Calculated properties

a CrSi2-type tantalum digermanide(0001) slab (film thickness 11.2 Å) was studied in r2SCAN, where its average nearest-neighbour interatomic distance equals 2.586 Å, its slab thickness d between the centres of the outermost atoms equals 9.443 Å and its shortest nearest-neighbor distance equals 2.547 Å. Within PBEsol+D3(BJ)+SOC, a 2D slab of monoclinic In₂Po₅ in C2/m, no. 12 (layer number N = 1) (remark: doubtful: it includes the strain energy of another functional's geometry) is found to have a formation energy per atom of 0.24 eV per atom. Within r2SCAN, cubic Zr₆AgZn in Pm-3, no. 200 is found to have a volume per atom of 21.0 Å³/atom. Within WC, an orthorhombic MgRh₂Si(001) slab in Cmcm, no. 63 (film thickness 10.5 Å) is found to have a calculated band gap of 0.00 eV. Within HISS, the (001) surface of GeO2 in C2/m (15.1 Å film) is found to have a calculated band gap of 5.65 eV. When bulk GeO2 (rutile, P42/mnm) is measured, the band gap is 4.68 eV. Co2Cu4AgAl in Pmm2 was studied in EAM (force field), where its G_VRH equals 27.18 GPa, its E_Hill equals 75.16 GPa, its Γ-point frequency of the computational cell's topmost phonon branch equals 289.5 cm^-1, its Poisson's ratio from the Hill-averaged bulk and shear moduli equals 0.383, its speed of sound (longitudinal, polycrystalline) equals 4.221 km s⁻¹ and its shear sound speed (polycrystalline) equals 1.840 km s⁻¹. The neutral V_Se defect (site 6 of 8) in trigonal Ta₂Sn₃S₂Se₈ in P3m1, no. 156 (45-site supercell) was studied in optB88-vdW, where its density of electronic states g(E) within roughly 0.4 eV on either side of the Fermi level equals 0.324 states/eV per atom. a monoclinic SrSbS₂I(110) slab in P2₁/m, no. 11 (film thickness 12.6 Å) was studied in HISS (remark: doubtful: the cells may differ in a second way, such as a distortion that only some of them made, so their differences needn't come from the stated change), where its calculated min. direct gap equals 3.128 eV. Within BEEF-vdW, Hf3Ga3Al4Tl2 in F222 is found to have a formation energy per atom of -0.16 eV per atom. a trigonal Cu₃In₂(0001) slab in P-3m1, no. 164 (film thickness 21.5 Å) was studied in r2SCAN+rVV10 (remark: doubtful), where its density of electronic states g(E) within roughly 0.2 eV on either side of the Fermi level equals 0.304 states/eV per atom. Within LDA, an orthorhombic TiAl₂(001) slab in Pmmn, no. 59 (film thickness 8.4 Å) is found to have a density of electronic states g(E) within roughly 0.2 eV on either side of the Fermi level of 0.873 states/eV per atom. The N_O defect in a sheet of SnO (tin monoxide) (5.56% N substitution) was studied in r2SCAN, where its work function equals 5.21 eV. The neutral V_Au defect in hexagonal MgScAu₂ in P6₃/mmc, no. 194 (32-site supercell) was studied in PBEsol, where its density of electronic states g(E) within roughly 0.4 eV on either side of the Fermi level equals 0.574 states/eV per atom. The F_S defect (next to 2 Cu and 2 Ge) in orthorhombic Cu₂GeS₃ (copper germanium sulfide) in Imm2, no. 44 (1-in-15 replacement) was studied in vdW-DF3-opt1, where its density of electronic states g(E) within roughly 0.4 eV on either side of the Fermi level equals 0.264 states/eV per atom. BaSrCuAsO in Pm was studied in r2SCAN, where its harmonic mean of the directional hole effective masses equals 0.371 m₀, its G_VRH equals 33.17 GPa, its E_Hill equals 83.60 GPa, its formation energy referenced to the P21/m phases of Ba₂CuAsO and Sr₂CuAsO equals 11.48 meV atom⁻¹, its Poisson's ratio from the Hill-averaged bulk and shear moduli equals 0.260 and its speed of sound (longitudinal, polycrystalline) equals 4.311 km s⁻¹. Within r2SCAN, a tetragonal Ta₃Pt₄(110) slab in I4/mmm, no. 139 (film thickness 11.9 Å) is found to have a γ_surf of 1.98 J/m^2. Within LDA, the Cu_Ni defect (site 2 of 4) in triclinic RhCo₅Ni₄ in P1, no. 1 (1-in-12 replacement) (remark: doubtful: it includes the strain energy of another functional's geometry) is found to have a substitution energy of 0.36 eV. The Pd_Fe defect in tetragonal FeIr₃ in P4/mmm, no. 123 (1-in-8 replacement) was studied in HSE06, where its density of electronic states g(E) within roughly 0.4 eV on either side of the Fermi level equals 0.704 states/eV per atom, its spin polarization near the Fermi level equals 0.33 % and its largest atomic spin magnetic moment equals 3.665 μB. orthorhombic Au₄ZnGe in Fddd, no. 70 was studied in r2SCAN, where its density of electronic states g(E) within roughly 0.4 eV on either side of the Fermi level equals 0.346 states/eV per atom. an orthorhombic ordered Ge₀.₇₅Si₀.₂₅(010) slab in Pmm2, no. 25 (hydrogen-terminated film, 19.5 Å thick) was studied in HSE06, where its CBM depth below vacuum equals 3.62 eV. Within r2SCAN+D3(BJ), a sheet of HgSe in Pnma (2 layers) is found to have a cleavage energy E_cl of 0.48 J/m^2. The Mg_Ta defect in orthorhombic Ta₂O₅ (tantalum pentoxide) in Cmmm, no. 65 (1-in-8 replacement) was studied in DD-RSH-CAM (remark: doubtful), where its calculated width of the largest electronic gap close to E_F equals 1.780 eV. As measured, Ta2O5 (phase not stated) has a band gap of 4.0 eV (n-type). Within r2SCAN, trigonal Rb₂LiAlF₆ in P-3m1, no. 164 is found to have an electron effective mass m* of 0.53 m₀. Within DSH, the P_O defect in orthorhombic H₂MnOCl₂ in Pnma, no. 62 (12.5% P substitution) (remark: doubtful: the k-mesh, or the interpolation on it, may be too coarse) is found to have a calculated width of the largest electronic gap close to E_F of 5.092 eV and a calculated energy gap between occupied and unoccupied states of 5.092 eV. Within PET-OMat-S (machine-learned potential), orthorhombic SrRh₂B₂ in Fddd, no. 70 is found to have a volume per atom of 15.3 Å³/atom. As measured, SrRh2B2 (Fddd) has a volume of 15.02 Å³/atom (diffraction). A (101) film of TiHg (about 14 Å thick, with Cd for the outermost Hg) was studied in r2SCAN, where its density of electronic states g(E) within roughly 0.2 eV on either side of the Fermi level equals 0.644 states/eV per atom, its spin polarization near the Fermi level equals 26.72 % and its largest atomic spin magnetic moment equals 1.149 μB. The (001) surface of monoclinic CdGeO₃ (cadmium metagermanate) in C2/c, no. 15 (film thickness 7.9 Å) was studied in mBEEF (remark: doubtful: it includes the strain energy of another functional's geometry), where its γ_surf equals 1.04 J/m^2. a tetragonal ordered Rb₀.₈K₀.₂F(100) slab in I4/mmm, no. 139 (film thickness 7.9 Å) was studied in GAM, where its CBM depth below vacuum equals 0.88 eV. rhombohedral Cr₂MoVO₆ in R3, no. 146 was studied in HSE06 (remark: doubtful: it relaxed to a cell whose proportions differ from the given one's by over 8%), where its density of electronic states g(E) within roughly 0.4 eV on either side of the Fermi level equals 0.000 states/eV per atom and its largest atomic spin magnetic moment equals 2.513 μB. The (110) surface of Ti3CoPd2 in P4/mmm (7.9 Å film) was studied in PBEsol, where its γ_surf equals 2.06 J/m^2. Within r2SCAN+SOC, the neutral Ga_Au defect in tetragonal BaAu₂Ga₂ in I4/mmm, no. 139 (25-site supercell) is found to have a density of electronic states g(E) within roughly 0.4 eV on either side of the Fermi level of 0.453 states/eV per atom. tetragonal Zr₂Sb in I4/mmm, no. 139 was studied in r2SCAN, where its volume per atom equals 22.7 Å³/atom.